Within DFT (PBEsol), chalcostibite CuSbS2 (space group Pnma) (-1.6% biaxial strain in the (001) plane) (remark: without LO-TO splitting) is found to have a highest Γ-point phonon frequency of 352 cm⁻¹. In experiments on CuSbS2 (chalcostibite, Pnma), the highest zone-centre phonon is 335 cm⁻¹ (film, Raman).

ordered Hg0.6Zn0.4Se (space group R3m, no. 160) was studied in Stillinger-Weber (force field), where its atomic volume equals 25.8 Å³/atom.

ordered AgCl0.75Br0.25 (space group I-42m, no. 121) was studied in HISS, where its calculated band gap equals 3.23 eV.

Nb2P3 (space group P-6m2, no. 187) was studied in DFT (r2SCAN), where its crystal density equals 5.440 g/cm^3, its average nearest-neighbor distance ⟨d_NN⟩ equals 2.372 Å, its lattice parameter a equals 3.391 Å, its c-axis length equals 8.546 Å and its ⟨d_NN⟩ (Nb site, 6-fold coordination) equals 2.527 Å.

tetragonal yttrium dicarbide (space group I4/mmm, no. 139) ([110] axis strained uniaxially by +2%) was studied in HISS, where its calculated band gap equals 0.00 eV. Measurements on unstrained YC2 (I4/mmm) find a band gap of 0 eV (a metal, no gap).

Within mBEEF, ordered CdS0.75Se0.25 (space group I4/mmm, no. 139) is found to have an E_form of -0.55 eV atom⁻¹.

MgPb2S5Sn2 (space group R-3m, no. 166) was studied in vdW-DF3-opt1, where its DOS near E_F (about ±0.2 eV) equals 0.019 states/eV per atom.

Within DFT (PBEsol), CaO6PtW (space group P312, no. 149) is found to have a hole eff. mass (directional harmonic avg.) of 2.134 mₑ, a G_H of 43.25 GPa, a modulus of elasticity (Hill average) of 114.3 GPa, a C11 of 206.4 GPa and a C12 of 109.1 GPa.

Within hybrid DFT (HSE06), Cd4SSe2Te (space group P-4m2, no. 115) (external pressure of 6 GPa) is found to have a calculated band gap of 1.60 eV.

Within AM05, ordered CdI1.5Cl1.5 (space group C2, no. 5) is found to have a calculated band gap of 2.22 eV.

PtS2 (platinum disulfide) (space group P63mc, no. 186) (+1.6% equibiaxial strain in (0001)) was studied in r²SCAN+D3(BJ), where its calculated direct band gap equals 1.205 eV.

NiPt (space group R-3m, no. 166) (+2.25% equibiaxial strain in (10-10)) was studied in rev-vdW-DF2, where its magnetic moment equals 0.48 Bohr magnetons per atom. When unstrained NiPt (disordered, Fm-3m) is measured, the saturation moment per atom is 0.25 μB (disordered, vibrating sample magnetometer).